| compound | symmetry | case | measured | functional | remark | result |
|---|---|---|---|---|---|---|
| titanium sulfide Ti2S3 | P-31c | V_Ti^{0} center (site 1 of 3), 40-atom supercell | - | PBEsol | - | electronic density of states near the Fermi level (within about 0.4 eV) 0.518 states/eV per atom |
| V2Fe3Si | P63/mmc | - | - | MACE-MPA-0 (machine-learned potential) | - | minimum optical phonon frequency ω_min at the Γ point (imaginary modes negative) 67.61 cm⁻¹ |
| Ru-Co-Ag compound RuCo2Ag | P3m1 | (11-20) facet, film thickness 7.9 Å | - | LDA | - | electronic density of states near the Fermi level (within about 0.2 eV) 1.287 states/eV per atom; electron spin polarization in an energy window around E_F -23.57 %; largest local magnetic moment (spin contribution) 1.843 μ_B |
| molybdenum tungsten silicide MoW5Si2 | P-4m2 | - | - | PBEsol | - | polycrystalline longitudinal sound velocity 5.673 km/s; transverse wave speed c_T in a polycrystalline solid 3.119 km/s; Debye temperature from elastic constants 423.1 K |
| epsilon-Al8Fe5 | - | Ge_Al center (11-fold site), sublattice concentration 1/16 | - | PBEsol | - | electronic density of states near the Fermi level (within about 0.4 eV) 0.580 states/eV per atom; electron spin polarization in an energy window around E_F -51.30 %; total magnetic moment per cell 14.15 μ_B; largest local magnetic moment (spin contribution) 1.942 μ_B |
| Tl4Sc2InLuSe8 | C2/m | - | - | PBEsol | - | E_f -1.0 eV atom⁻¹ |
| Sc-Ta-Ru compound ScTa2Ru | Immm | (010) facet, film thickness 9.0 Å | - | LDA | doubtful: it includes the strain energy of another functional's geometry | surface energy σ 2.3 J/m² |
| KGeF3 | - | (100) film, thickness t ≈ 14 Å (ordered-cell indices), Cs substitution at the outermost K sites | - | HISS | - | ionization potential (IP) 5.5 eV |
| SnGe3Si9C | Cm | - | - | PBEsol | - | polycrystalline longitudinal sound velocity 6.674 km/s; transverse wave speed c_T in a polycrystalline solid 3.945 km/s; Debye temperature from elastic constants 483.1 K |
| Ti-Nb compound Ti3Nb2 | I4/mmm | H_i^{0} center, 25-atom cell, Nb-rich growth conditions | - | SG4 | doubtful: it includes the strain energy of another functional's geometry | energy of formation -0.6 eV |
| LaAlSe2 | Pmc21 | - | - | r²SCAN | - | average volume per atom 25 Å³/atom |
| zinc gallium tin antimonide ZnGaSnSb3 | Imm2 | (100) facet, film thickness 8.8 Å | - | HSE06 | - | electronic density of states near the Fermi level (within about 0.2 eV) 0.150 states/eV per atom |
| La3CSb | P63/mmc | (10-10) facet, film thickness 6.0 Å | - | PET-MAD-S 1.6 (machine-learned potential) | - | surface energy σ 0.6 J/m² |
| strontium yttrium gold selenide SrYAuSe3 | P21/m | (010) facet, film thickness 4.1 Å | - | r²SCAN | - | surface energy σ 0.5 J/m² |
| scandium vanadium carbide Sc2VC2 | C2/c | (110) facet, film thickness 9.1 Å | - | WC | - | electronic density of states near the Fermi level (within about 0.2 eV) 0.657 states/eV per atom |
| MgRuSi4 | Fmmm | neutral Si-on-Ru antisite, 24-atom cell, from the pure elements | - | r2SCAN+rVV10 | - | energy of formation 5.7 eV |
| In8Te2Se3S3 | Pm | Zn_In center (site 3 of 8), sublattice concentration 1/16 | - | rVV10 | - | theoretical energy gap between occupied and unoccupied states 0.000 eV |
| Ni-Cu-Al compound Ni5CuAl4 | P4/mmm | (101) facet, film thickness 11.3 Å | - | MACE-MPA-0 (machine-learned potential) | - | surface energy σ 2.3 J/m² |
| Ag-Cu compound Ag6Cu | R-3m | V_Ag^{0} center (site 3 of 3), 28-atom cell, Ag-rich growth conditions | - | SOGGA | doubtful: it includes the strain energy of another functional's geometry | energy of formation 1.2 eV |
| La2Fe2Al2C | C2/m | K substituting for La, 1 in 8 | - | vdW-DF3-opt2 | - | electronic density of states near the Fermi level (within about 0.4 eV) 0.779 states/eV per atom |
| lanthanum nickel zinc silicide La2Ni3ZnSi4 | C222 | Co_Ni center (5-fold site), sublattice concentration 1/9 | - | HSE06 | - | electronic density of states near the Fermi level (within about 0.4 eV) 0.326 states/eV per atom |
| Co-Ni-Cu compound CoNi3Cu2 | P3m1 | (11-20) facet, film thickness 6.2 Å | - | r²SCAN | - | electronic density of states near the Fermi level (within about 0.2 eV) 0.805 states/eV per atom; electron spin polarization in an energy window around E_F -61.08 %; largest local magnetic moment (spin contribution) 2.120 μ_B |
| cobalt palladium silicide CoPdSi | P4/nmm | (100) facet, film thickness 3.5 Å | - | BEEF-vdW | - | E_vac − E_F 4.9 eV |
| Ni6GaAl5 | Cmmm | neutral Al vacancy (site 3 of 3), 36-atom cell, from the pure elements | - | optPBE-vdW | doubtful: it includes the strain energy of another functional's geometry | energy of formation 2.2 eV |
| barium calcium antimonide BaCaSb | P4/nmm | (100) facet, film thickness 12.3 Å | - | LDA | - | electronic density of states near the Fermi level (within about 0.2 eV) 1.292 states/eV per atom |
| wurtzite ZnSe | P63mc | - | ZnSe (F-43m): formation enthalpy -0.85 eV/atom (298 K, thermochemical tables) | LDA | doubtful: it includes the strain energy of another functional's geometry | E_f -0.6 eV atom⁻¹ |
| ZrPd14Sn | P4/mmm | neutral Pd vacancy (site 1 of 5), 32-atom cell, from the pure elements | - | r2SCAN+SOC | doubtful: it includes the strain energy of another functional's geometry | energy of formation 1.6 eV |
| Al7P6As | Imm2 | V_Al^{0} center (site 2 of 4), 28-atom supercell | - | LDA | doubtful: the moment doesn't fit the electron count, so bands are partly filled on this k-mesh | total magnetic moment per cell 1.138 μ_B; largest local magnetic moment (spin contribution) 0.320 μ_B |
| Mo-Pt compound Mo5Pt4 | I4/mmm | (110) facet, film thickness 5.9 Å | - | PET-OMAD-S (machine-learned potential) | - | surface energy σ 2.3 J/m² |
| Ag3KCl2F4 | Cmmm | - | - | r²SCAN | - | E_f -1.3 eV atom⁻¹ |
| lanthanum bismuth telluride La2BiTe | R-3m | (11-20) facet, film thickness 4.6 Å | - | optB88-vdW | - | electronic density of states near the Fermi level (within about 0.2 eV) 0.791 states/eV per atom |
| calcium palladium nickel arsenide Ca2PdNi3As4 | P-4m2 | V_Ni^{0} center (4-fold site), 30-atom supercell, referenced to the pure elements | - | HSE06 | doubtful: it includes the strain energy of another functional's geometry | energy of formation 0.6 eV |